formula  symmetry  case  lab value  functional  remark  result
BaVPO6  P312  cell parameters taken from BaVAsO6  -  evGW0@PBEsol  -  calculated minimum direct energy gap 3.623 eV
KLaZr2O6  Imm2  -  -  evGW0@r2SCAN  -  calculated minimum direct energy gap 5.891 eV
MgCN2  R-3m  -  -  SOGGA  -  calculated minimum direct energy gap 4.482 eV
Sn2Ge2SeTe3  R3m  -  -  r2SCAN+rVV10+SOC  -  calculated minimum direct energy gap 0.476 eV
Ge3N4  I-43d  -  -  GW (G0W0@r2SCAN)  -  calculated minimum direct energy gap 3.688 eV
Be2Mg2Se3Te  R3m  -  -  HSE06  -  calculated minimum direct energy gap 1.998 eV; orientationally averaged effective hole mass (harmonic average) 0.404 m_e
Ga3P2Sb  Cm  -  Ga3P2Sb (alloy, F-43m): band gap 1.65 eV (film)  HSE12  -  calculated minimum direct energy gap 0.889 eV
InS  R-3m  under biaxial strain of -1% in the (0001) plane  unstrained InS (Pnnm): smallest direct gap 2.45 eV (single crystal, 290 K, electroreflectance)  HSE06+D3(BJ)  -  calculated minimum direct energy gap 1.841 eV
CdZn2Te3  P3m1  -  -  HSE06  -  calculated minimum direct energy gap 1.748 eV
BaSn2Te3  P-3m1  cell parameters taken from SrSn2Te3  -  HSE06  -  calculated minimum direct energy gap 1.058 eV
K2MgCdBi2  P-4m2  -  -  GW (G0W0@r2SCAN)  -  calculated minimum direct energy gap 0.551 eV
Sr2ZnO3  Immm  -  -  HSE06  -  calculated minimum direct energy gap 3.890 eV
Pb2AlNbO6  Fm-3m  -  -  HSE06  -  calculated minimum direct energy gap 3.739 eV
CaHN  I4mm  -  -  HSE06  -  calculated minimum direct energy gap 3.477 eV
MgZrTeO6  P312  -  -  TM  -  calculated minimum direct energy gap 2.457 eV
Cs2SrGe2Se2S2  C2/m  cell parameters taken from Cs2SrSn2Se2S2  -  DD-PBE0  -  calculated minimum direct energy gap 2.047 eV
Ga4AlSb3As2  Imm2  -  -  AM05  doubtful: the gap is so narrow that the bands may be crossed or inverted  calculated minimum direct energy gap 0.064 eV
AgSrCO3F  P-6m2  -  -  PBEsol  -  calculated minimum direct energy gap 1.791 eV
InVO4  Cmcm  -  -  M05-2X  -  calculated minimum direct energy gap 8.321 eV
Cs3Ag2Cl2Br3  I4/mmm  +1% [110] uniaxial strain  -  rev-vdW-DF2  -  calculated minimum direct energy gap 2.391 eV
SrPtTeO6  P312  -4.5% equibiaxial strain in (0001), other strain components zero  -  HSE06  -  calculated minimum direct energy gap 4.729 eV
Ti2Pt2GeSi  P-4m2  -1.2% biaxial strain in the (001) plane  -  HSE06  -  calculated minimum direct energy gap 1.612 eV
CuC2N3  Cmcm  +2% equibiaxial strain in (010), other strain components zero  -  HSE06+D3  -  calculated minimum direct energy gap 4.112 eV; total energy per atom referenced to zero strain 0.832 meV per atom; average in-plane normal stress (+ tensile, − compressive) 0.888 GPa
Sc3InN4  I4/mmm  P = 3 GPa  -  evGW@r2SCAN  -  calculated minimum direct energy gap 2.050 eV
In2Ga2AlAs5  R3m  -  -  evGW0@r2SCAN  -  calculated minimum direct energy gap 0.948 eV
Rb2BaThTe4  P2/m  -  -  TASK  -  calculated minimum direct energy gap 2.641 eV
Hg2Zn4TeSSe4  C2  +2.4% shear strain between [100] and [010]  -  HSE06  -  calculated minimum direct energy gap 1.258 eV; total energy per atom referenced to zero strain 1.500 meV per atom; shear stress τ 0.786 GPa
chalcopyrite BeSiN2  I-42d  -  -  HSE06  -  calculated minimum direct energy gap 4.868 eV
MgY2SnN4  I-42m  -  -  GW (G0W0@r2SCAN)  -  calculated minimum direct energy gap 2.852 eV
scheelite-type BaWO4  I4_1/a  +3% equibiaxial strain in (001), other strain components zero  -  r2SCAN  -  calculated minimum direct energy gap 5.239 eV
MgZnS2  P-4m2  -  -  LAK  -  calculated minimum direct energy gap 3.699 eV
K3VS2Se2  Cmm2  -  -  PBEsol  -  calculated minimum direct energy gap 1.860 eV